{"compound": "Co2Ru2WNb", "space_group": "No. 44", "method": "SevenNet-0 (machine-learned potential)", "atomic volume [Å³/atom]": 13.8}
{"compound": "In4AuLiCa2", "space_group": "No. 38", "system": "on the lattice of Sr2LiAuIn4", "method": "DFT (r2SCAN)", "D(E) averaged from about 0.2 eV below to about 0.2 eV above EF [states/eV per atom]": 0.357}
{"compound": "CuAgPtFe", "space_group": "No. 119", "method": "vdW-DF2", "heat of formation [eV per atom]": 0.05}
{"compound": "corundum-type Mg4Ta2O9", "space_group": "P-3c1", "system": "+1.5% biaxial strain in the (0001) plane", "method": "DFT (r2SCAN)", "atomic volume [Å³/atom]": 11.0, "expt.": "unstrained Mg4Ta2O9 (P-3c1): volume = 10.82 Å³/atom (diffraction)"}